With PBEsol, we obtain for Cu₃AgCl₄ (space group P4̄3m, No. 215) a formation energy of -0.40 eV per atom. With HSE06, we obtain for GeSi₃C₄ (space group P3m1, No. 156) a calculated lowest direct band-gap energy E_dir of 4.334 eV. With MACE-MPA-0 (machine-learned potential), we obtain for FeNiB₂ (space group Amm2, No. 38) ((001) in-plane biaxial strain of -0.5%) an energy difference ΔE with respect to the unstrained lattice of 0.471 meV per atom and a mean in-plane stress σ_∥ (positive = tensile) of -1.961 GPa. Calculations on an atomically thin sheet of ZrS₂ (biaxial strain ε_∥ = +1.5%) with LDA yield a calculated bandgap of 1.14 eV. Calculations on hexagonal MnCoGe ((0001) in-plane biaxial strain of +1.6%) with PBE yield a DOS within ~0.2 eV of E_F of 0.753 states/eV per atom, a spin polarisation of the electronic states near the Fermi level of -6.37 %, a largest on-site spin moment of 2.772 μB, an energy difference ΔE with respect to the unstrained lattice of 7.550 meV per atom and a mean in-plane stress σ_∥ (positive = tensile) of 6.074 GPa. Experimentally, MnCoGe (hexagonal Ni2In-type, P63/mmc) has an ordered moment of 2.4 μB (for Mn, NMR). Calculations on Nb5P6 (space group P63/mcm) with PET-OMat-S (machine-learned potential) yield a stiffness matrix element C44 of 77.02 GPa. Calculations on VSn₂S₆ (space group P3̄m1, No. 164) (uniaxial [0001] strain of +3%, laterally clamped) with HSE06 yield a net spin moment of 0.11 μ_B/atom. Calculations on Ba₂SrTi₃O₉ (space group Amm2, No. 38) with rigid-ion Morse (force field) (remark: doubtful) yield a lowest zone-centre optic mode frequency (negative when imaginary) of 91.30 cm^-1.